Computed values

TiGeO4 (space group C2/m) by HSE06 hybrid DFT -> volume 10.8 Å³ per atom
VB3 (space group C2/m) by HSE06 hybrid DFT -> volume 7.6 Å³ per atom
TiPt5 (space group Cmmm) by HSE06 hybrid DFT -> volume 15.0 Å³ per atom
SrSe2 (space group C2/c) by r2SCAN meta-GGA -> volume 29.4 Å³ per atom
Cu2HgZrSe2Te2 (space group Fmm2) by PET-OMAD-S (machine-learned potential) -> volume 26.4 Å³ per atom
RbGeH3 (space group P21/m) by DFT-LDA -> volume 16.5 Å³ per atom
Pd7Al (space group Fm-3m) by r2SCAN meta-GGA -> volume 14.7 Å³ per atom
CdHgZn2S4 (space group Cm), +0.75% [010] uniaxial strain by MACE-MPA-0+D3(BJ) (machine-learned potential) -> volume 22.4 Å³ per atom
TiMo2Si2C5 (space group P3m1) by PET-MAD-S 1.6 (machine-learned potential) -> volume 11.8 Å³ per atom
CaAgCuSi2 (space group I-4m2), at 3 GPa by GGA-PBEsol -> volume 16.7 Å³ per atom
zinc-blende SiGe (space group F-43m), +1.2% biaxial strain in the (110) plane by MS2 -> volume 21.8 Å³ per atom
barium hexafluorostannate (space group Fm-3m) by GGA-PBEsol -> volume 23.4 Å³ per atom
SrLaAu2P2 (space group P-3m1) by r2SCAN meta-GGA -> volume 22.9 Å³ per atom
TiIn3 (space group I4/mmm) by optB86b-vdW -> volume 21.0 Å³ per atom
indium mononitride (space group P-6m2) by DFT-LDA -> volume 12.7 Å³ per atom [experiment: InN (P63mc): volume = 15.39 Å³/atom (diffraction)]
Cs2HgGeCl6 (space group Fm-3m) by WC -> volume 29.1 Å³ per atom